PtNi₂Cu₃ (Amm2) by EAM (force field) → volume 11.6 A^3/atom
Cs4Rb4ZnHgBi4 (C2/m), at 1 GPa by MACE-MPA-0+D3(BJ) (machine-learned potential) → volume 47.4 A^3/atom
CaMgNiGa2 (P4/mmm), at 1.5 GPa by r²SCAN → volume 19.4 A^3/atom
Cd₂Pb₂SSe₃ (P3m1) by WC → volume 31.3 A^3/atom
InBi (P4/nmm), -3.6% biaxial strain in the (100) plane by MS0 → volume 28.7 A^3/atom [measured: unstrained InBi (P4/nmm): volume = 29.88 Å³/atom (diffraction)]
beta-As2Te3 (R-3m), +1.6% uniaxial strain along [0001] by SCAN+rVV10 → volume 27.9 A^3/atom [measured: unstrained As2Te3 (C2/m): volume = 28.35 Å³/atom (300 K, diffraction)]
MgSnF₆ (P4/mmm), P4/mmm-type order, 67% pairs of dissimilar atoms by PET-MAD-S 1.6 (machine-learned potential) → volume 15.6 A^3/atom
As₄S₃ (R3̄m) by rev-vdW-DF2 (remark: doubtful: it relaxed to a cell whose proportions differ from the given one's by over 8%) → volume 20.9 A^3/atom [measured: As4S3 (Pnma): volume = 26.28 Å³/atom (diffraction)]
Pt₂PdSi₂ (P4/mbm) by PET-OMat-S (machine-learned potential) → volume 14.7 A^3/atom
SrCaTe₄ (P4/nbm), -0.8% [110] uniaxial strain by HSE → volume 32.9 A^3/atom
Ba₄Cu₄TeSSe₄ (P1̄) by MACE-MPA-0 (machine-learned potential) → volume 26.8 A^3/atom
L10 CoPt, parallel magnetic moments by AM05 → volume 12.8 A^3/atom [measured: CoPt (P4/mmm): volume = 13.34 Å³/atom (diffraction)]
In₄Al₃NAs₆ (R3m), +4.5% isotropic strain within the (0001) plane by r²SCAN → volume 25.7 A^3/atom
tarbuttite (HZn₂PO₅) by GGA-PBEsol → volume 10.8 A^3/atom [measured: volume = 10.82 Å³/atom (diffraction)]
LaAg₂SbO₂Se₂ (P4mm) by GGA-PBEsol → volume 18.4 A^3/atom
W₂Ta₃Ni (P4/mmm) by MACE-MPA-0 (machine-learned potential) → volume 16.3 A^3/atom